Calculations on ordered Ge<sub>0.375</sub>Si<sub>0.625</sub> in R3m (+1.6% uniaxial strain along [0001]) with PET-OMAD-S (machine-learned potential) yield a V/N of 21 A^3/atom. With r²SCAN, we obtain for ordered Sn<sub>0.2</sub>Ge<sub>0.8</sub> in R3m a V/N of 25 A^3/atom. With GGA-PBEsol, we obtain for W<sub>2</sub>MoB<sub>6</sub> in R-3m a V/N of 9 A^3/atom. Experimentally, RbAlF4 (P4/mmm) has a volume of 14.07 Å³/atom (diffraction). With LDA, we obtain for rubidium tetrafluoroaluminate (RbAlF<sub>4</sub>) in P4/mmm a V/N of 13 A^3/atom. With r²SCAN, we obtain for A15 SnMo<sub>3</sub> in Pm-3n a V/N of 17 A^3/atom. Calculations on Ba<sub>2</sub>TlCsBr<sub>6</sub> in R3 with r2SCAN-L yield a V/N of 45 A^3/atom. Calculations on ordered Ta<sub>0.5</sub>Nb<sub>0.5</sub>Ga in Pm with GGA-PBEsol yield a V/N of 16 A^3/atom. With GGA-PBEsol, we obtain for BiTl<sub>2</sub>OF<sub>5</sub> in I4mm a V/N of 19 A^3/atom. With vdW-DF2, we obtain for SrYGa4 in F-43m a V/N of 24 A^3/atom. With LDA, we obtain for CrB-type ScSi in Cmcm a V/N of 17 A^3/atom. Calculations on InAuAg<sub>2</sub> in F-43m with WC yield a V/N of 18 A^3/atom. Experiment gives unstrained ZnV2O6 (C2) a volume of 11.07 Å³/atom (diffraction). Calculations on zinc metavanadate (ZnV<sub>2</sub>O<sub>6</sub>) in Amm2 (+2% biaxial strain in the (001) plane) with WC yield a V/N of 15 A^3/atom. With HSE, we obtain for Ca2CdAl7 in P4mm a V/N of 21 A^3/atom. When unstrained Ca2SnO4 (Pbam) is measured, the volume is 13.02 Å³/atom (diffraction). Calculations on dicalcium stannate (Ca<sub>2</sub>SnO<sub>4</sub>) in Pbam (+3% biaxial strain in the (001) plane) with r²SCAN yield a V/N of 14 A^3/atom. Calculations on WTi3C4 in Pmm2 with LDA yield a V/N of 10 A^3/atom. With r²SCAN, we obtain for Cu3In in Pm-3m a V/N of 14 A^3/atom. With PET-OMAD-S+D3(BJ) (machine-learned potential), we obtain for Al<sub>3</sub>AsSb<sub>2</sub> in I-4m2 (-2.4% biaxial strain in the (001) plane) a V/N of 26 A^3/atom. With HSE, we obtain for MgBa<sub>2</sub>O<sub>3</sub> in P-3m1 a V/N of 17 A^3/atom. With vdW-DF2, we obtain for Cd<sub>3</sub>Zn<sub>2</sub>SSe<sub>4</sub> in Imm2 a V/N of 29 A^3/atom. Calculations on GaInSe<sub>2</sub>I<sub>2</sub> in Cm (+0.75% biaxial strain in the (010) plane) with PET-OMat-S+D3(BJ) (machine-learned potential) yield a V/N of 33 A^3/atom. With r²SCAN, we obtain for GaLa<sub>2</sub>Si<sub>2</sub> in P4/mbm a V/N of 24 A^3/atom. Experiment gives SnAu (P63/mmc) a volume of 22.35 Å³/atom (diffraction). Calculations on SnAu in Pnma with vdW-DF-C09 (remark: doubtful: it relaxed to a cell whose proportions differ from the given one's by over 8%) yield a V/N of 22 A^3/atom. Experimentally, unstrained BaS3 (P21212) has a volume of 24.16 Å³/atom (diffraction). Calculations on barium trisulfide (BaS<sub>3</sub>) in P-42<sub>1</sub>m (+1% biaxial strain in the (001) plane) with LDA yield a V/N of 23 A^3/atom. Calculations on Co<sub>2</sub>LaGe<sub>2</sub> in I4/mmm with HSE12s+SOC yield a V/N of 17 A^3/atom.